| crystal | symmetry | theory | mean atomic volume [Å³/atom] | expt. |
|---|---|---|---|---|
| Sr3Hg2P4 | C2/m | SOGGA | 23.6 | - |
| C6H5I2N | P2_12_12_1 | r2SCAN+D3(BJ)-ATM | 14.5 | volume 14.58 Å³/atom (200 K, diffraction) |
| NaLiPb2S3 | Cm | HSE12s+SOC | 26.2 | - |
| NbCo4Ti5 | P4/mmm | PET-OMat-S (machine-learned potential) | 14.1 | - |